Computed values

G₀W₀@PBE gives PbBiO₂Cl (space group Cmcm) (structure from r2SCAN relaxation) a theoretical least direct gap of 3.28 eV. As measured, it has an optical gap of 2.45 eV (at an unstated temperature, by diffuse reflectance, on a powder). revPBE+D3 predicts that CaSi2B2O8 (space group Pnma) has a static dielectric constant of 7.3. Experiment gives it a static permittivity of 6.74 (by parallel-plate capacitance, on a single crystal). BEEF-vdW gives strontium indate (space group Pnma) a volume of 13.9 Å³/atom. Measurements on it find a volume of 13.10 Å³/atom (diffraction). PBE+D3 predicts that sodium (space group Im3̄m) has a longitudinal speed of sound of 3.45 km/s, a transverse speed of sound of 1.72 km/s and a Debye temperature of 165 K. When it is measured, the longitudinal speed of sound is 3310 m/s (bcc), the transverse speed of sound is 1.7 km/s (293 K) and the Debye temperature is 158 K (low-temperature value).